First-principles data

crystal & symmetry & case & observed & functional & remark & result \\
\hline
yttrium scandate (YScO3) & R-3c & - & - & DFT-PBE & - & direction-averaged hole mass m_h (harmonic mean) 0.772 m_0 \\
ordered TiCoGe0.5Si0.5 & P-6 & -1.5% strain applied along the [0001] axis & - & DFT-PBEsol & - & average DOS within approximately ±0.4 eV of the Fermi level 0.791 states/eV per atom; E_strain 1.946 meV per atom; longitudinal stress in uniaxial tension (+) or compression (−) -2.785 GPa \\
lanthanum platinum boride (LaPt3B) & P6/mmm & - & - & PW91 & - & atomic volume 17.8 Å³/atom \\
open-framework silicon (Si24) & - & - & bulk modulus = 91 GPa (powder, synchrotron X-ray diffraction in a diamond anvil cell) & MACE-MPA-0 (machine-learned potential) & - & bulk elastic modulus 73 GPa \\
hexagonal cadmium sulfide & - & +2% strain applied along the [11-20] axis & unstrained CdS (P63mc): band gap = 2.58 eV (at 1.3 K) & PW91 & - & theoretical bandgap 1.15 eV \\
Li3AgO3 & P42/mnm & - & - & DFT-PBE & - & ε_s 12.9 \\
ordered Zr0.25Ti0.75Si & Pm & - & - & DFT-PBEsol & - & atomic volume 15.3 Å³/atom \\
Ga2SbF & P-6m2 & - & - & rev-vdW-DF2 & - & density ρ 4.668 g/cm^3; mean NN distance 2.436 angstrom; lattice parameter along the a axis 3.641 angstrom; c lattice constant 17.36 angstrom; mean F-site bond distance (CN = 3) 2.281 angstrom \\
wurtzite aluminum phosphide & - & -3.6% biaxial strain in (11-20), no Poisson relaxation & - & DFT (LDA) & - & m_e* 0.31 m_0 \\
Fe-Pt-Ni compound Fe2PtNi & P2/m & biaxially strained by -0.75% in the (001) plane & - & DFT-PBE & - & longest Fe bond length in the first coordination shell 2.643 angstrom; perpendicular strain ε_⊥ along the (001) normal 0.454 % \\
ordered Hg0.25Cd0.75S0.5Se0.5 & P3m1 & biaxially strained by +3% in the (0001) plane & - & HSE06@PBE & - & theoretical lowest direct bandgap 1.009 eV \\
AlBN2 & P3m1 & -3.6% biaxial strain in (0001), no Poisson relaxation & - & GW (G0W0 from PBE) & - & theoretical bandgap 5.15 eV \\
MgSiN2 & R3m & -1.5% biaxial strain in the (0001) plane & - & DFT-PBE & - & atomic volume 10.8 Å³/atom \\
cubic germanium telluride & Fm-3m & - & volume = 27.27 Å³/atom (diffraction) & MS2 & - & atomic volume 25.6 Å³/atom \\
CdZn2SeTe2 & Cm & - & - & DFT (r2SCAN) & - & lattice parameter along the a axis 14.33 angstrom; lattice constant b 4.303 angstrom; c lattice constant 6.112 angstrom; density ρ 5.606 g/cm^3; mean NN distance 2.563 angstrom; conventional-cell β 114.8 degrees \\
Mg3CdSe4 & P-43m & - & - & PET-OMat-S (machine-learned potential) & - & atomic volume 27.7 Å³/atom \\
CdZnGeO4 & Imma & +1.5% biaxial strain in the (010) plane & - & MACE-MPA-0 (machine-learned potential) & - & atomic volume 12.3 Å³/atom \\
Te2P2O9 & Cc & - & band gap = 4.3 eV & DFT-PBE & - & theoretical lowest direct bandgap 3.656 eV \\
MnZnOS & P3m1 & -0.75% strain applied along the [0001] axis & - & SevenNet-l3i5 (machine-learned potential) & - & atomic volume 17.0 Å³/atom \\
cobalt nickel silicide (Co2NiSi6) & C2/m & C2/m-type ordering & - & GFN1-xTB (tight binding) & - & relative energy vs. Immm ordering 1.207 meV per atom \\
tin silicide (SnSi2) & Fm-3m & - & - & DFT-PBEsol & - & average DOS within approximately ±0.2 eV of the Fermi level 0.596 states/eV per atom; ⟨v_F⟩ 10.89 10⁵ m/s; E − E(Cm) 555.5 meV per atom \\
ordered Ga0.2Al0.8As & R3m & biaxially strained by +0.5% in the (11-20) plane & - & DFT-PBEsol & - & E_strain 0.490 meV per atom; average in-plane normal stress (+ tensile, − compressive) 0.730 GPa \\
rutile tin dioxide & P42/mnm & - & highest zone-centre phonon = 779.5 cm⁻¹ (rutile, powder, 80 K, Raman spectroscopy) & DFT (LDA) & without LO-TO splitting & highest-frequency Γ mode without LO–TO splitting 755 1/cm \\
ordered W0.5Mo0.5Se2 & C2/m & -4.5% strain applied along the [010] axis & - & PBE+D3(BJ) & - & lattice parameter along the a axis 26.32 angstrom; lattice constant b 3.133 angstrom; c lattice constant 5.726 angstrom; density ρ 8.586 g/cm^3; mean NN distance 2.511 angstrom; minimum first-shell distance around Se 2.508 angstrom \\